First-principles data

| formula | symmetry | system | functional | remark | result | experiment |
|---|---|---|---|---|---|---|
| orthorhombic BaCaZnBiAs | No. 36 | - | MACE-MPA-0+D3(BJ) (machine-learned potential) | - | elastic Debye temperature 202.1 K | - |
| cubic NiAg3 | No. 221 | - | DFT-LDA | - | lowest optical phonon at the zone centre (negative if imaginary) 124.3 cm⁻¹ | - |
| Zn3CdSeS2Te | Cm | - | r2SCAN+D3(BJ)-ATM | - | calculated band gap 1.29 eV | - |
| monoclinic Sr2V2O7 | No. 12 | - | DFT (r2SCAN) | - | static dielectric constant 8.3 | - |
| monoclinic MoFe5 | No. 12 | at the lattice parameters of MoCr5 | DFT (PBEsol) | without LO-TO splitting | highest zone-center phonon 301 cm-1 | - |
| trigonal B4NP2Sb | No. 156 | - | PET-OMat-S (machine-learned potential) | - | elastic constant C11 -952.0 GPa; elastic constant C12 1288 GPa; elastic constant C13 60.31 GPa; elastic constant C33 394.9 GPa; elastic constant C44 -89.80 GPa | - |
| BaN6 | Fddd | - | DFT (r2SCAN) | - | static dielectric constant 6.3 | BaN6 (P21/m): static permittivity = 7.7 |
| monoclinic KBiO2 | No. 15 | +2% (010) biaxial strain | PET-MAD-S 1.6+D3(BJ) (machine-learned potential) | - | volume 18.9 Å³/atom | unstrained KBiO2 (C2/c): volume = 18.92 Å³/atom (diffraction) |
| tetragonal ordered Hg0.8Cd0.2S | No. 119 | - | PET-OMAD-S (machine-learned potential) | - | shear modulus (Hill average) 14.57 GPa; Young's modulus (Hill average) 40.38 GPa; elastic constant C11 84.25 GPa; elastic constant C12 38.79 GPa; elastic constant C13 54.13 GPa; elastic constant C33 68.12 GPa | - |
| IrGe2 | Fm-3m | - | DFT (PBEsol) | - | density of states within about 0.2 eV of the Fermi level 0.407 states/eV per atom; mean Fermi velocity 7.232 10⁵ m/s; shear modulus (Hill average) 25.62 GPa; Young's modulus (Hill average) 72.90 GPa; elastic constant C11 186.8 GPa; elastic constant C12 142.3 GPa | - |
| tetragonal Nb2PtAu | No. 123 | at the lattice parameters of Nb2PtNi | r2SCAN-L | doubtful | density of states within about 0.2 eV of the Fermi level 0.599 states/eV per atom; mean Fermi velocity 5.001 10⁵ m/s | - |
| InAl5Sb6 | C222 | - | DFT (PBEsol) | without LO-TO splitting | highest zone-center phonon 327 cm-1 | - |
| tetragonal MgO | No. 136 | - | r2SCAN+D3(BJ)-ATM | - | lowest optical phonon at the zone centre (negative if imaginary) 106.6 cm⁻¹; mean electronic relative permittivity 2.758; long-wavelength refractive index (mean over directions) 1.661; birefringence (extraordinary less ordinary index) -0.014 | MgO (Fm-3m): refractive index = 1.736 (mean index); MgO (phase not stated): electronic permittivity = 2.95 (square of refractive index, labelled sodium D line) |
| trigonal ZnAgCu | No. 156 | - | rMS-RPBEl | - | density of states within about 0.2 eV of the Fermi level 0.264 states/eV per atom; mean Fermi velocity 11.18 10⁵ m/s | - |
| trigonal CdHgZn2Se4 | No. 156 | +2.25% [11-20]/[1-100] shear strain | DFT (PBEsol) | - | energy relative to the unstrained cell 0.715 meV/atom; shear stress 0.401 GPa | - |
| orthorhombic Mo2RuNi | No. 25 | - | BLYP | - | density of states within about 0.2 eV of the Fermi level 1.125 states/eV per atom; mean Fermi velocity 3.259 10⁵ m/s; energy relative to the P4/mmm structure 33.39 meV/atom | - |
| rhombohedral In2GaAlSb4 | No. 160 | - | SevenNet-l3i5 (machine-learned potential) | without LO-TO splitting | highest zone-center phonon 261 cm-1 | - |
| cubic PtRhSi | No. 216 | - | PBEsol+SOC | - | density of states within about 0.2 eV of the Fermi level 0.336 states/eV per atom | - |
| tetragonal Ti2TaBi | No. 123 | - | DFT (r2SCAN) | - | volume 18.8 Å³/atom | - |
| rhombohedral Ti2CuAl3 | No. 166 | +2.25% biaxial strain in (11-20), no Poisson relaxation | hybrid DFT (HSE06) | - | lowest optical phonon at the zone centre (negative if imaginary) 110.6 cm⁻¹ | - |
| Nb2Mn | I4/mmm | - | DFT (PBEsol) | - | volume 15.2 Å³/atom | - |
| tetragonal Sc2Ir | No. 139 | - | r2SCAN+D3(BJ)+SOC | - | volume 19.7 Å³/atom | - |
| rhombohedral Cd4HgSSe4 | No. 160 | +0.8% (0001) biaxial strain | DFT (PBEsol) | - | lowest optical phonon at the zone centre (negative if imaginary) 20.44 cm⁻¹ | - |
| In3SbSe2 | I4/mmm | +2.4% uniaxial strain along [110], other dimensions held | DFT (PBEsol) | without LO-TO splitting | highest zone-center phonon 153 cm-1 | - |
| rhombohedral RaSrBr4 | No. 166 | +1% (0001) biaxial strain | DFT (r2SCAN) | - | lattice constant a 5.489 Å; lattice constant c 26.07 Å; density 4.638 g/cm³; mean distance to the nearest neighbour 3.238 Å; shortest distance from Br to its first shell of neighbours 3.144 Å; longest distance from Br to its first shell of neighbours 3.865 Å | - |
| tetragonal YZrAs | No. 129 | - | PET-MAD-S 1.6 (machine-learned potential) | - | formation energy -1.15 eV/atom | - |
| hcp Al | - | -1.6% uniaxial deformation along [0001] | hybrid DFT (HSE06) | doubtful: the k-mesh, or the interpolation on it, may be too coarse | density of states within about 0.2 eV of the Fermi level 0.364 states/eV per atom | - |
| monoclinic Ba2V2O7 | No. 12 | - | DFT (r2SCAN) | - | lattice constant a 8.005 Å; lattice constant b 10.13 Å; lattice constant c 5.052 Å; density 4.019 g/cm³; mean distance to the nearest neighbour 1.874 Å; β of the conventional cell 99.84 ° | - |
| Ag2Fe2TeS3 | C2 | - | MACE-MPA-0 (machine-learned potential) | not the ground state; without LO-TO splitting | highest zone-center phonon 337 cm-1 | - |
| orthorhombic Ag2SiS3 | No. 36 | - | DFT (PBEsol) | - | electron effective mass 0.20 m_e | - |
| ZnWO4 | P2/c | -2.4% uniaxial strain along [001] | hybrid DFT (HSE06) | - | calculated smallest direct gap 4.464 eV | - |
| tetragonal ordered Ca5Mg0.5Cd0.5 | No. 139 | - | DFT (PBEsol) | - | bulk modulus 21 GPa | - |